{"formula": "B2 ScRu", "case": "zirconium substituting for scandium, 25% Zr doping", "xc": "DFT (PBE)", "mean density of states in a window of roughly ±0.4 eV centred on EF [states/eV per atom]": 0.666}
{"formula": "L10 TiGa(110) slab", "case": "3.9 Å thick film", "xc": "revPBE", "mean density of states in a window of roughly ±0.2 eV centred on EF [states/eV per atom]": 2.092}
{"formula": "ordered Hf0.5Zr0.5Se2", "sg": "P-3m1, no. 164", "case": "bromine substituting for selenium (next to 3 Zr), doped with 6.25% bromine and biaxially strained by +1.5% in the (0001) plane", "xc": "DFT (PBE)", "calculated widest DOS gap near the Fermi level EF [eV]": 0.343, "calculated highest occupied to lowest unoccupied eigenvalue gap [eV]": 0.000}
{"formula": "CuPt-ordered Ga2PAs", "sg": "R3m", "case": "(11-20) surface, 8.0 Å film", "xc": "PET-OMAD-S (machine-learned potential)", "surface energy per unit area [J/m^2]": 0.73}
{"formula": "Ni2TlSe2", "sg": "I4/mmm", "xc": "revTPSS", "mean density of states in a window of roughly ±0.4 eV centred on EF [states/eV per atom]": 0.983}
{"formula": "Zn2CdHgSe4", "sg": "P-42m, no. 111", "xc": "DFT (PBE)", "remark": "doubtful: the gap is so narrow that the bands may be inverted", "direction-averaged hole mass mh (harmonic mean) [m_0]": 0.076}
{"formula": "2H-zinc selenide", "xc": "r2SCAN meta-GGA", "average volume per atom [Å³ per atom]": 22.8, "experiment": "volume = 22.39 Å³/atom (diffraction)"}
{"formula": "B2 AuZn", "sg": "Pm-3m", "case": "neutral Au vacancy, 32-atom cell, Au-rich", "xc": "r2SCAN meta-GGA", "remark": "doubtful: it includes the strain energy of another functional's geometry", "defect formation enthalpy ΔHf [eV]": 0.63}
{"formula": "RhLiPb4", "sg": "I422, no. 97", "xc": "DFT (PBEsol)", "average volume per atom [Å³ per atom]": 22.3}
{"formula": "Bi5SbSeTe8", "sg": "Cm, no. 8", "case": "2D form, 1-layer", "xc": "PBE+D3", "electron affinity χ [eV]": 4.31}
{"formula": "HfSnS2Se2", "sg": "Cm, no. 8", "case": "2D form, 1-layer", "xc": "PBE+D3(BJ)", "heat of formation [eV per atom]": -0.84}
{"formula": "In6Te3Se2S", "sg": "P3m1, no. 156", "xc": "PBE+D3(BJ)", "calculated highest occupied to lowest unoccupied eigenvalue gap [eV]": 0.114}
{"formula": "NiCu6(100) slab", "sg": "C2/m, no. 12", "case": "4.1 Å thick film", "xc": "DFT-LDA", "mean density of states in a window of roughly ±0.2 eV centred on EF [states/eV per atom]": 0.479}
{"formula": "SrAl4", "sg": "I4/mmm", "case": "Ba substituting for Sr, 1 in 5", "xc": "r2SCAN meta-GGA", "mean density of states in a window of roughly ±0.4 eV centred on EF [states/eV per atom]": 0.253}
{"formula": "HfTiV2Zn12", "sg": "I4/mmm, no. 139", "xc": "DFT-LDA", "remark": "doubtful: it includes the strain energy of another functional's geometry", "heat of formation [eV per atom]": -0.09}
{"formula": "ordered In0.5Ga0.5S(100) slab", "sg": "Pmn21, no. 31", "case": "5.7 Å thick film", "xc": "HSEsol", "electron affinity χ [eV]": 4.95}
{"formula": "Zr4C3N", "sg": "R-3m", "case": "neutral O interstitial, 32-atom cell, from the pure elements", "xc": "DFT (PBE)", "defect formation enthalpy ΔHf [eV]": 0.89}
{"formula": "manganese aluminum boride MAB phase(100) slab", "case": "8.7 Å thick film", "xc": "DFT (PBE)", "magnetic moment [Bohr magnetons per atom]": 0.58}
{"formula": "Cs4Li2InGaCl12", "sg": "I4/mmm, no. 139", "xc": "DFT (PBEsol)", "density [g/cm3]": 3.552, "mean nearest-neighbour distance [Å]": 2.634, "a-axis lattice constant [Å]": 7.172, "c [Å]": 21.00, "mean interatomic distance between indium and its 6 nearest neighbouring atoms [Å]": 2.528, "mean interatomic distance between gallium and its 6 nearest neighbouring atoms [Å]": 2.394}
{"formula": "rock-salt NbC", "sg": "Fm-3m", "xc": "r²SCAN+rVV10", "mean density of states in a window of roughly ±0.4 eV centred on EF [states/eV per atom]": 0.370}
{"formula": "ScInAlN3", "sg": "P3m1, no. 156", "case": "zirconium substituting for indium, substituted fraction x = 1/4", "xc": "DFT (PBE)", "remark": "doubtful: it includes the strain energy of another functional's geometry", "substitutional energy [eV]": -3.55}
{"formula": "AgPb", "sg": "Pm-3m", "case": "(110) surface, 15.5 Å film", "xc": "revPBE", "calculated band gap [eV]": 0.00}
{"formula": "iridium oxide(100) slab", "sg": "P42/mnm, no. 136", "case": "6.8 Å thick film", "xc": "DFT-LDA", "work function [eV]": 6.47}
{"formula": "InGa3B2P6", "sg": "P3m1", "case": "neutral H interstitial, 36-atom cell, from the pure elements", "xc": "r2SCAN meta-GGA", "remark": "doubtful: it includes the strain energy of another functional's geometry", "defect formation enthalpy ΔHf [eV]": 0.25}
{"formula": "lithium iodide", "sg": "Fm-3m, no. 225", "xc": "DFT (PBE)", "a-axis lattice constant [Å]": 6.018, "density [g/cm3]": 4.080, "mean nearest-neighbour distance [Å]": 3.009, "mean interatomic distance between iodine and its 6 nearest neighbouring atoms [Å]": 3.009, "experiment": "a = 6.012 Å (300 K), density = 4.06 g/cm³ (activated scintillator)"}
{"formula": "zircon-type hafnium silicate(110) slab", "case": "6.9 Å thick film", "xc": "DFT-LDA", "electron affinity χ [eV]": 3.85}
{"formula": "Zr2Zn(100) slab", "sg": "I4/mmm, no. 139", "case": "6.6 Å thick film", "xc": "DFT-LDA", "mean density of states in a window of roughly ±0.2 eV centred on EF [states/eV per atom]": 1.486}
{"formula": "LiAlPI", "sg": "R3m", "xc": "DFT-LDA", "heat of formation [eV per atom]": -0.25}
{"formula": "tetragonal zirconium oxysulfide", "case": "neutral missing sulfur atom, supercell size: 24 atoms, reference: pure elements", "xc": "DFT (PBEsol)", "remark": "doubtful: it includes the strain energy of another functional's geometry", "defect formation enthalpy ΔHf [eV]": 3.50}
{"formula": "In2CTe", "sg": "R3m, no. 160", "case": "neutral missing tellurium atom, supercell size: 28 atoms, reference: pure elements", "xc": "DFT (PBE)", "defect formation enthalpy ΔHf [eV]": 0.73}
{"formula": "BiIn2GaO6", "sg": "R3, no. 146", "case": "neutral missing indium atom (site 1 of 2), 30 atoms/cell", "xc": "DFT (PBE)", "calculated widest DOS gap near the Fermi level EF [eV]": 1.435, "calculated highest occupied to lowest unoccupied eigenvalue gap [eV]": 0.000}
{"formula": "Al2NP(11-20) slab", "sg": "R3m, no. 160", "case": "3.5 Å thick film", "xc": "PBE+D3(BJ)", "remark": "doubtful: it includes the strain energy of another functional's geometry", "surface energy per unit area [J/m^2]": 0.71}